Simulation summary

Cs2LiCoF6 (R-3m); DFT-PBEsol; largest spin moment on one atom 2.974 μB
hafnium titanate (HfTiO4) (C2/m), C2/m site ordering, fraction of unlike pairs = 75%; DFT-PBE; calculated band gap 2.72 eV; vs experimental value: HfTiO4 (orthorhombic, Pbcn): optical gap = 3.42 eV (film, annealed, indirect allowed transition, XPS Hf:Ti 0.38:0.62, optical absorption)
TeMoO6 (P4/mbm); DFT-PBEsol (remark: doubtful: the gap is so narrow that the bands may be inverted); hole mass (harmonic mean over directions) 1.645 m_e
Hg3S2Se (I-4m2); DFT-PBEsol (remark: without LO-TO splitting); top optical phonon 256 cm-1
antiperovskite Li3OF (Pm-3m); DFT-PBEsol; volume 9.7 Å³/atom
InGaAl2O6 (Cm); DFT-PBEsol; lattice constant a 12.44 Å; lattice constant b 3.083 Å; lattice constant c 5.838 Å; density 5.083 g/cm³; mean distance to the nearest neighbour 1.827 Å; β of the conventional cell 102.6 °
Sr3HfSn2O9 (P4/mmm); DFT-PBEsol; volume 13.5 Å³/atom
TiBr4 (C2/c), +2.4% biaxial strain in the (001) plane; PBE+D3(BJ); volume 30.2 Å³/atom; vs experimental value: unstrained TiBr4 (Pa-3): volume = 35.67 Å³/atom (diffraction)
GeSb2Te4, sheet; DFT-r2SCAN (remark: doubtful); ionization energy 5.33 eV
alpha-quartz SiO2 (P3221), +2% biaxial strain in the (0001) plane, other dimensions held; WC; energy relative to the unstrained cell 2.197 meV/atom; mean in-plane stress, positive in tension 1.382 GPa
AgCu2Sn (Amm2), -0.75% biaxial strain parallel to (100); PET-MAD-S 1.6 (machine-learned potential); energy relative to the unstrained cell 0.790 meV/atom; mean in-plane stress, positive in tension -1.047 GPa
wurtzite GaN (P63mc), +2.4% biaxial strain in the (10-10) plane, other dimensions held; GFN1-xTB (tight binding); lowest optical phonon at the zone centre (negative if imaginary) 98.33 cm⁻¹